Calculations on ordered GaAs0.2Sb0.8 (space group Imm2) with PBE+D3 yield a calculated band gap of 0.00 eV. When GaAs0.2Sb0.8 (alloy, F-43m) is measured, the band gap is 0.68 eV (polycrystal, 300 K, optical).

With GW (G₀W₀@PBE), we obtain for ordered W0.5Mo0.5Se2 (space group P-6m2) a calculated band gap of 1.32 eV. In experiments on W0.5Mo0.5Se2 (monolayer, P63/mmc), the optical gap is 1.65 eV (monolayer, 12 K, photoluminescence).

Calculations on Sb3O7F (space group Cmmm) with PW91 yield a calculated band gap of 0.00 eV.

Calculations on W2SeTe3 (space group P-3m1) (at 2 GPa) with r2SCAN+D3(BJ) yield a calculated band gap of 0.62 eV.

Calculations on 2H-WSe2 (space group P63/mmc) (+2% biaxial strain in the (0001) plane, other dimensions held) with r2SCAN0 yield a calculated band gap of 2.12 eV. Experiment gives unstrained WSe2 (P63/mmc) a band gap of 1.16 eV (single crystal, indirect, photocurrent spectroscopy).

With r2SCAN meta-GGA, we obtain for a 2D slab of WSSe a calculated band gap of 1.73 eV.

Calculations on Zn4Sn2SiGeO12 (space group R3) with PBE+D3(BJ) yield a calculated band gap of 1.36 eV.

With HSE06@PBE, we obtain for zinc-blende GaN (space group F-43m) a calculated band gap of 2.74 eV. When it is measured, the band gap is 3.3 eV (zincblende, 0 K, direct).

Calculations on a sheet of InSbSe3 with HSE06@PBE yield a calculated band gap of 1.16 eV.

Calculations on Sc3Ga2AlN6 (space group P3m1) (-1.5% biaxial strain in the (0001) plane) with DFT (PBE) yield a calculated band gap of 2.65 eV.

With HSE03, we obtain for Al3NPAs (space group P3m1) (on the lattice of Ga3NPAs) a calculated band gap of 0.00 eV.

Calculations on CdI2-type MgBr2 (+1% biaxial strain in the (0001) plane, other dimensions held) with GW (G₀W₀@PBE) yield a calculated band gap of 6.33 eV. In the lab, unstrained MgBr2 (P-3m1) shows a band gap of 8.2 eV.

Calculations on MoSSe (space group Cm) (at 2 GPa) with PBE+D3(BJ) yield a calculated band gap of 0.56 eV. Experiment gives MoSSe (P3m1) a band gap of 1.96 eV (film, 1 layer, 13 K, scanning tunnelling spectroscopy).

With HSE06@PBE, we obtain for InGa3S4 (space group P3m1) a calculated band gap of 2.06 eV.

Calculations on Pt3CoGeSi3 (space group Pm) (at 5 GPa) with r2SCAN meta-GGA yield a calculated band gap of 0.00 eV.

Calculations on dolomite CaMgC2O6 (-3.6% biaxial strain in the (0001) plane, other dimensions held) with r2SCAN+rVV10 yield a calculated band gap of 5.79 eV.

Calculations on Al2NP (space group P3m1) (+2.4% uniaxial strain along [1-100]) with PBE0 (remark: doubtful: the step to a band edge, which was taken from another method's bands, may not hold here) yield a calculated band gap of 0.00 eV.

With GW (G₀W₀@PBE), we obtain for WMoSe2Te2 (space group P3m1) (at 4.5 GPa) (remark: doubtful) a calculated band gap of 0.68 eV.

With HSE06 hybrid DFT, we obtain for LaYAl2O6 (space group R32) a calculated band gap of 6.19 eV.

Calculations on ordered In0.75Ga0.25S (space group P3m1) with HSE06@PBE yield a calculated band gap of 1.57 eV.

With HSE06 hybrid DFT, we obtain for In2Ga2SeTe3 (space group Fmm2) (at 6 GPa) (remark: doubtful: the step to a band edge, which was taken from another method's bands, may not hold here) a calculated band gap of 0.00 eV.

Calculations on Rb2Pd3Se4 (space group Fddd) (+1% uniaxial strain along [010]) with vdW-DF-C09 yield a calculated band gap of 0.90 eV.

With GW (G₀W₀@PBEsol), we obtain for B2AsSb (space group P3m1) a calculated band gap of 1.13 eV.

Calculations on SnSi11 (space group P-4m2) (+1% biaxial strain in the (001) plane) with HSE06 hybrid DFT yield a calculated band gap of 0.82 eV.